Simulation summary

We ran WC on LaB6 [Pm-3m] (at 8 GPa) and found that its density of states within about 0.2 eV of the Fermi level is 0.122 states/eV per atom.

When Hf$_5$Al$_2$C$_3$ [R-3m] (at 12 gigapascals) is calculated with DFT (LDA), the density of states within about 0.2 eV of the Fermi level is 0.279 states/eV per atom.

Experimentally, FePd (P4/mmm) has an ordered moment of 3.01 μB (for Fe, extrapolated from room temperature to 0 K, by neutron diffraction). When L10 iron palladium is calculated with DFT-PBEsol, the density of states within about 0.2 eV of the Fermi level is 0.691 states/eV per atom, the mean Fermi velocity is 4.644 10⁵ m/s, the spin polarisation near the Fermi level is -60.66 % and the largest spin moment on one atom is 3.002 μB.

We ran DFT-PBE on L10 TiGa [P4/mmm] and found that its density of states within about 0.2 eV of the Fermi level is 0.726 states/eV per atom and its mean Fermi velocity is 4.164 10⁵ m/s.

We ran DFT-PBEsol on α-WB [I41/amd] (-4.5% uniaxial strain along [001]) and found that its density of states within about 0.2 eV of the Fermi level is 0.302 states/eV per atom, its energy relative to the unstrained cell is 36.44 meV/atom and its uniaxial stress, positive in tension is -26.13 GPa.

We ran DFT (LDA) on FeCo$_2$Pt [P2/m] and found that its density of states within about 0.2 eV of the Fermi level is 0.986 states/eV per atom, its mean Fermi velocity is 2.892 10⁵ m/s, its spin polarisation near the Fermi level is -45.18 % and its largest spin moment on one atom is 2.556 μB.

We ran DFT-PBEsol on Fe$_2$Co$_2$Ni [I4mm] (applied [110]–[001] shear of +2.4%) and found that its density of states within about 0.2 eV of the Fermi level is 1.255 states/eV per atom, its spin polarisation near the Fermi level is -73.63 %, its largest spin moment on one atom is 2.551 μB, its energy relative to the unstrained cell is 2.731 meV/atom and its shear stress is 3.369 GPa.

When CdIn [Pmmn] (ε$_{biax}$ = -1.5% in the (001) plane) is calculated with DFT-PBEsol, the density of states within about 0.2 eV of the Fermi level is 0.411 states/eV per atom and the mean in-plane stress, positive in tension is -0.578 GPa.

When HfZrTi$_2$N$_4$ [Pmmm] is calculated with PW91, the density of states within about 0.2 eV of the Fermi level is 0.416 states/eV per atom.

We ran DFT-PBEsol on Pt$_6$ZnSn [P4/mmm] (+2.4% uniaxial deformation along [001]) and found that its density of states within about 0.2 eV of the Fermi level is 0.739 states/eV per atom, its energy relative to the unstrained cell is 4.740 meV/atom and its uniaxial stress, positive in tension is 4.139 GPa.

When Nb$_2$Cr$_2$CN [P4mm] is calculated with LDA (VWN), the density of states within about 0.2 eV of the Fermi level is 0.419 states/eV per atom.

When Ni$_3$Ag$_3$Sn$_2$ [P-4m2] (-3% biaxial strain in (110), no Poisson relaxation) is calculated with DFT-PBE, the density of states within about 0.2 eV of the Fermi level is 0.488 states/eV per atom.

When δ-vanadium mononitride is calculated with DFT-PBE, the density of states within about 0.2 eV of the Fermi level is 0.832 states/eV per atom and the mean Fermi velocity is 4.493 10⁵ m/s.

When FeCoPtNi [Pmmm] is calculated with DFT-PBE, the density of states within about 0.2 eV of the Fermi level is 0.680 states/eV per atom, the spin polarisation near the Fermi level is -45.80 % and the largest spin moment on one atom is 2.874 μB.

When ReNiP [F-43m] is calculated with rSCAN, the density of states within about 0.2 eV of the Fermi level is 0.904 states/eV per atom and the mean Fermi velocity is 2.244 10⁵ m/s.

We ran r²SCAN+rVV10 on 1T-rhodium ditelluride (+2.4% biaxial strain in (0001), no Poisson relaxation) and found that its density of states within about 0.2 eV of the Fermi level is 0.556 states/eV per atom, its mean Fermi velocity is 5.883 10⁵ m/s, its energy relative to the unstrained cell is 13.62 meV/atom and its mean in-plane stress, positive in tension is 3.488 GPa.

When HfCoGa$_5$ [P4/mmm] (ε$_{biax}$ = +1% in the (001) plane) is calculated with PW91, the density of states within about 0.2 eV of the Fermi level is 0.391 states/eV per atom.

When PdAu$_7$ [Fm-3m] is calculated with WC, the density of states within about 0.2 eV of the Fermi level is 0.303 states/eV per atom.

We ran PW91 on NbTaW$_2$ [P4/mmm] and found that its density of states within about 0.2 eV of the Fermi level is 0.683 states/eV per atom and its mean Fermi velocity is 6.727 10⁵ m/s.

We ran DFT-PBEsol on Ti2Ta2Ru5Ni [P4mm] (on the lattice of Ti2Ta2Co5Ni) and found that its density of states within about 0.2 eV of the Fermi level is 0.701 states/eV per atom.

We ran WC on tungsten diselenide [P4$_2$/mnm] and found that its density of states within about 0.2 eV of the Fermi level is 0.626 states/eV per atom.

We ran DFT (LDA) on WMo [P2/m] (ε$_{biax}$ = +1% in the (001) plane) and found that its density of states within about 0.2 eV of the Fermi level is 0.535 states/eV per atom.

We ran LAK on AuAgCd$_2$ [Fm-3m] (using the AuAgZn$_2$ cell parameters) and found that its density of states within about 0.2 eV of the Fermi level is 0.212 states/eV per atom and its mean Fermi velocity is 15.92 10⁵ m/s.

When YAgMg [P-62m] (using the YAgGe cell parameters) is calculated with DFT-PBEsol, the density of states within about 0.2 eV of the Fermi level is 0.921 states/eV per atom.

When Ti$_2$SiGe [P2/m] (+3% biaxial strain in (001), no Poisson relaxation) is calculated with WC, the density of states within about 0.2 eV of the Fermi level is 0.583 states/eV per atom.

When Fe$_6$CoPt [P4/mmm] is calculated with PW91, the density of states within about 0.2 eV of the Fermi level is 0.635 states/eV per atom, the spin polarisation near the Fermi level is -35.90 % and the largest spin moment on one atom is 2.725 μB.

We ran optB86b-vdW on a sheet of VSnSe4 and found that its density of states within about 0.2 eV of the Fermi level is 0.504 states/eV per atom, its spin polarisation near the Fermi level is 59.11 % and its largest spin moment on one atom is 0.950 μB.

When Co$_3$SeSn$_2$Te [R3m] is calculated with DFT-PBEsol, the density of states within about 0.2 eV of the Fermi level is 0.651 states/eV per atom, the spin polarisation near the Fermi level is 14.21 % and the largest spin moment on one atom is 0.222 μB.

We ran DFT-PBEsol on Fe$_4$Co$_2$PtNi [C2/m] and found that its density of states within about 0.2 eV of the Fermi level is 0.886 states/eV per atom, its spin polarisation near the Fermi level is -58.88 % and its largest spin moment on one atom is 2.680 μB.

We ran DFT-PBEsol on LaRu$_2$Si$_2$ [I4/mmm] and found that its density of states within about 0.2 eV of the Fermi level is 0.440 states/eV per atom.

We ran DFT-r2SCAN on TaWCrC [P-3m1] (-2.4% uniaxial deformation along [0001]) and found that its density of states within about 0.2 eV of the Fermi level is 0.705 states/eV per atom.

We ran rSCAN on WSnTe$_4$ [P3m1] (remark: doubtful: the result may have an error that comes from the set-up or the analysis) and found that its density of states within about 0.2 eV of the Fermi level is 0.553 states/eV per atom.